Simulation summary

compound; symmetry; system; functional; atomic volume [Å³/atom]; measured
Cs2Hf9N12; C2/m; -; r2SCAN meta-GGA; 14.9; -
monoclinic RbPt2IrSe6; C2/m; -; r2SCAN+rVV10; 28.6; -
monoclinic trititanium pentoxide (Ti3O5); C2/m; -; r2SCAN meta-GGA; 10.6; Ti3O5 (Cmcm): volume = 10.77 Å³/atom (diffraction)
trigonal LiB6N4; P-3; -; r2SCAN meta-GGA; 10.2; -
monoclinic NaHoTi2O6; Pm; spin-unpolarized; r2SCAN meta-GGA; 10.9; -
triclinic Li3RhH(C6H3O3N)(C6H4O3N)3·4H2O; P1; -; r2SCAN+D4; 9.3; -
LaGaSn; P3m1; -; r2SCAN meta-GGA; 27.1; -
LuNbO4; C2/m; -; r2SCAN meta-GGA; 14.9; -